DFT results

Al4As3Sb [R3m], +2.4% biaxial strain in the (10-10) plane by mBJ → m_h* (harmonic average over directions) 0.299 m_0
CdHgZn2S4 [P3m1] by PW91 → cell volume per atom 23.3 Å^3/atom
2H-AlN, ε_biax = +3% in the (0001) plane, all other strains zero by r²SCAN → E_strain 29.88 meV per atom, average in-plane stress (σ_xx + σ_yy)/2 (tensile > 0) 14.39 GPa
Cs2SnI6 [Fm-3m], +1.5% biaxial strain in the (001) plane by GGA-PBEsol → E_strain 0.668 meV per atom, average in-plane stress (σ_xx + σ_yy)/2 (tensile > 0) 0.173 GPa
CuBaOF [P4/nmm] by SevenNet-0 (machine-learned potential) → lowest zone-centre optic mode frequency (negative when imaginary) -147.9 cm^-1
Zr2Ni3Ge2Si2 [Cmce] by GGA-PBE → cell volume per atom 14.4 Å^3/atom
TaSc [P4/mmm] by GGA-PBEsol → DOS near E_F (about ±0.2 eV) 1.188 states/eV per atom
Pb2Lu2O7 [C2/m] by r2SCAN+rVV10 → cell volume per atom 16.4 Å^3/atom
InGa2Sb3 [Imm2], +1% biaxial strain in the (001) plane by PBE+D3(BJ) → E_strain 1.256 meV per atom, average in-plane stress (σ_xx + σ_yy)/2 (tensile > 0) 0.648 GPa
InScYN3 [P3m1] by r²SCAN (remark: doubtful) → m_h* (harmonic average over directions) 0.437 m_0
Pt2Ni2SiGe3 [Pm] by RPBE → DOS near E_F (about ±0.2 eV) 0.276 states/eV per atom
Pd2FeMn [P4/mmm], at the lattice parameters of MnFeNi2 by GGA-PBE → calculated E_gap 0.00 eV
Ge2Sb2Se2Te3 [Cm], +2.4% biaxial strain in the (001) plane by HSE → calculated E_gap 0.00 eV
antiperovskite PbSr3O [Pm-3m] by LDA → B_0 52 GPa
Al2Cu2SbPCl2 [C2], ε_biax = +1.6% in the (100) plane, all other strains zero by GGA-PBE → average nearest-neighbor distance 2.310 Å, shortest Cu–X distance (X in the first shell) 2.207 Å, longest center-to-vertex distance in the Cu coordination polyhedron 2.207 Å
4H-SiC [P63mc], [1-100] axis strained by +2.4%, remaining dimensions unchanged by GGA-PBEsol → lowest zone-centre optic mode frequency (negative when imaginary) 186.2 cm^-1
YNbO4 [P-4m2] by PW91 → calculated direct band gap 2.143 eV [measured: YNbO4 (C2/c): band gap = 4.1 eV]
BiAu [P4/mmm] by GGA-PBE → DOS near E_F (about ±0.4 eV) 0.417 states/eV per atom
kesterite Cu2ZnSnSe4 [I-4] by MACE-MPA-0 (machine-learned potential) → cell volume per atom 23.9 Å^3/atom [measured: Cu2ZnSnSe4 (I-42m): volume = 22.93 Å³/atom (diffraction)]
V4CsO8 [Cm] by PBE+U → lattice parameter a 14.23 Å, lattice parameter b 3.131 Å, unit cell dimension c 10.07 Å, conventional-cell β 134.6 deg
Ga2Cs2Br3Cl3 [Fmm2] by LDA → E_form -1.59 eV/atom
GaAlAsSb [P3m1], +1% biaxial strain in the (0001) plane by LDA (remark: doubtful: the gap is so narrow that the bands may be inverted) → m_h* (harmonic average over directions) 0.127 m_0
SnSrSe3 [P63mc] by MACE-MPA-0 (machine-learned potential) → cell volume per atom 29.7 Å^3/atom
Ta4GeAlC2 [P-6m2] by rev-vdW-DF2 → DOS near E_F (about ±0.2 eV) 0.397 states/eV per atom